First-principles data

Crystal, Space group, Case, Method, Remark, Result, experiment
zircon-type LaVO4, -, under an applied pressure of 3 GPa, DFT (PBEsol), -, lowest optical phonon at the zone centre (negative if imaginary) 54.20 cm⁻¹; mean electronic relative permittivity 4.310; long-wavelength refractive index (mean over directions) 2.076; birefringence (extraordinary less ordinary index) 0.221, -
Sc9HfZr2, "Immm, No. 71", -, DFT (PBEsol), -, density of states within about 0.4 eV of the Fermi level 1.467 states/eV per atom; shear modulus (Hill average) 32.45 GPa; Young's modulus (Hill average) 83.61 GPa; highest zone-centre vibration of the computed cell 208.1 cm⁻¹; energy of mixing from Sc3Zr and Sc3Hf in the I4/mmm structure 0.061 meV/atom; Poisson's ratio (Hill average) 0.288, -
HfZrPtS6, P3m1, -, r²SCAN+D3(BJ), -, calculated smallest direct gap 1.492 eV, -
Ta2PtAg3, "R-3m, No. 166", -, EAM (force field), -, shear modulus (Hill average) 46.28 GPa; Young's modulus (Hill average) 126.8 GPa; elastic constant C11 233.5 GPa; elastic constant C12 134.9 GPa; elastic constant C13 126.4 GPa; elastic constant C33 225.0 GPa, -
Hf3CuAl3Si2, "P-62m, No. 189", -, DFT (PBEsol), doubtful, resistivity at 300 K 65.0 μΩ cm, -
Pb4HgS3Se2, "I4mm, No. 107", -, r²SCAN+SOC, -, calculated band gap 0.00 eV, -
α-NbPd3, -, "(110) biaxial strain, ε = -1%", HSE06 hybrid DFT, -, volume 14.9 Å³/atom, unstrained NbPd3 (I4/mmm): volume 15.01 Å³/atom (diffraction)
Ru5RhAl6, "P4/mmm, No. 123", -, PET-OMat-S (machine-learned potential), -, volume 13.6 Å³/atom, -